First-principles data

The (100) facet of rubidium magnesium manganese chloride (RbMgMnCl6) (C2, #5) (6.5 Å film) was studied in r2SCAN+rVV10, where its surface energy equals 0.2 J/m².
Substitutional Mo on the vanadium site (site 1 of 2) in titanium tantalum vanadium oxide (TiTaV2O6) (R3, #146) (1 in 8) was studied in r2SCAN+rVV10 (remark: doubtful: the average over energy may be far from the value at the Fermi level itself, and can even change the other way), where its density of states within about 0.4 eV of the Fermi level equals 0.289 states/eV per atom.
platinum digermanide (P21/c, #14) was studied in r²SCAN, where its density of states within about 0.4 eV of the Fermi level equals 0.393 states/eV per atom.
Within r²SCAN, the (001) facet of MnCu2Zn6 intermetallic (C2/m, #12) (11.3 Å film) (remark: not the ground state) is found to have a work function of 4.4 eV.
The (11-20) facet of Ir3Pt intermetallic (R-3m, #166) (6.8 Å film) was studied in HSE06, where its work function equals 5.0 eV.
Within HSE06, the (100) surface of CdHgTe2 (Pnma) (11.6 Å film) is found to have an electron affinity of 4.0 eV.
uranium cobalt germanide (UCoGe) (Pnma, #62) was studied in GGA-PBEsol, where its net magnetic moment equals 0.4 μB per atom. Experimentally, it has a saturation moment per atom of 0.01667 μB (orthorhombic TiNiSi-type, single crystal).
An atomically thin sheet of CoFCl (P21/m, #11) (2 layers) was studied in r2SCAN+rVV10, where its mean distance to the nearest neighbour equals 2.149 Å, its height between the outermost atoms equals 8.384 Å and its mean spacing of the layers equals 5.489 Å.
Within GGA-PBEsol, Mg3ZnGa2P2N8 (P1) is found to have a volume of 11 Å³ per atom.
Within MACE-MPA-0 (machine-learned potential), Co2Pt3 intermetallic (I4/mmm, #139) is found to have a bulk modulus of 247 GPa.
A (110) surface slab of MgY2Sc intermetallic (about 7 Å thick, with Cd for the outermost Mg) was studied in r²SCAN, where its density of states within about 0.2 eV of the Fermi level equals 1.615 states/eV per atom.
Within MACE-MPA-0 (machine-learned potential), substitutional Cl on the Se site in scandium selenide (Sc2Se) (P63/mmc, #194) (1 in 8) is found to have a substitution energy of 0.2 eV.
Within HSE06, a neutral Sc-on-Al antisite in Sc2MoAl3 (R-3m) (24-atom cell, from the pure elements) (remark: doubtful: it includes the strain energy of another functional's geometry) is found to have a formation energy of 1.8 eV.
Within SG4, a neutral Al interstitial in Ag2Al intermetallic (P-62m, #189) (27-atom cell) is found to have a density of states within about 0.4 eV of the Fermi level of 0.253 states/eV per atom.
Ti4TaW13 intermetallic (Cm, #8) (far pair) was studied in HSE06 (remark: doubtful: it includes the strain energy of another functional's geometry), where its interaction energy of the pair (negative for attraction) equals 0.036 eV.
Within HSE06, neutral antisite In on the Ba sublattice in Ba2Pd3In intermetallic (R-3m, #166) (24-atom cell) is found to have a density of states within about 0.4 eV of the Fermi level of 0.388 states/eV per atom.
Within r2SCAN+rVV10, Fe2CoNi2 intermetallic (R-3m, #166) (remark: doubtful: it includes the strain energy of another functional's geometry) is found to have a formation energy of 0.0 eV per atom.
Within MACE-MPA-0 (machine-learned potential), ScSbO4 (P21/c) is found to have a bulk modulus of 168 GPa.
Substitutional Co on the Mo site (12-fold site) in molybdenum boride (Mo3B2) (P4/mbm, #127) (1 in 18) was studied in GGA-PBEsol (remark: doubtful), where its substitution energy equals -0.2 eV.
The (11-20) surface of Ba2Au3 (R-3m) (11.9 Å film) was studied in GGA-PBEsol, where its work function equals 2.9 eV.
Within r²SCAN, InSbO2 (R-3m, #166) is found to have a lattice constant a of 3.307 Å, a lattice constant c of 20.21 Å, a density of 6.989 g/cm³, a mean distance to the nearest neighbour of 2.219 Å and a mean distance from Sb to its 2 nearest neighbours of 2.276 Å.
Within HSE06, the (001) facet of Nb2Ni7 intermetallic (C2/m, #12) (11.7 Å film) is found to have a computed band gap of 0.0 eV.
Mg6Te5Se (C2/m, #12) was studied in HSE06, where its elastic Debye temperature equals 304.4 K.
Within SevenNet-0 (machine-learned potential), Pd2AgZn6 intermetallic (P-62m, #189) is found to have a formation energy of -0.3 eV per atom.
The neutral Pd vacancy in platinum palladium silicide (PtPdSi2) (P21/m, #11) (32-atom cell) was studied in r²SCAN, where its density of states within about 0.4 eV of the Fermi level equals 0.243 states/eV per atom.
Sc substituting for Ti in HfTiSi (P31m) (1 in 9) was studied in HSE06, where its density of states within about 0.4 eV of the Fermi level equals 0.450 states/eV per atom.
Within HSE06, Nb substituting for Au in Au (Im-3m) (1 in 32) (remark: doubtful: it includes the strain energy of another functional's geometry) is found to have a substitution energy of 0.3 eV.
Substitutional H on the O site (next to 2 Sc and 1 Ta) in wolframite-type scandium tantalate (1 in 16) was studied in r²SCAN, where its substitution energy equals 6.0 eV.
MgZn6S7 (R3m) was studied in r²SCAN, where its lattice constant a equals 3.834 Å and its lattice constant c equals 65.99 Å.
Within vdW-DF-C09, the neutral O vacancy (site 6 of 8) in Ti3SiO8 (Cm, #8) (36-atom cell) is found to have a net spin moment of the cell of 1.994 μB and a largest spin moment on one atom of 0.398 μB.
Within HSE12+SOC, a (101) surface slab of Mg2HfZn3 intermetallic (about 12 Å thick ({310} on the underlying cubic axes)) is found to have a computed band gap of 0.0 eV.
Sn substituting for Al in Cr2AlC (R-3m) (1 in 7) was studied in r²SCAN, where its density of states within about 0.4 eV of the Fermi level equals 0.663 states/eV per atom, its spin polarisation near the Fermi level equals -14.96 %, its net spin moment of the cell equals 11.61 μB and its largest spin moment on one atom equals 1.356 μB.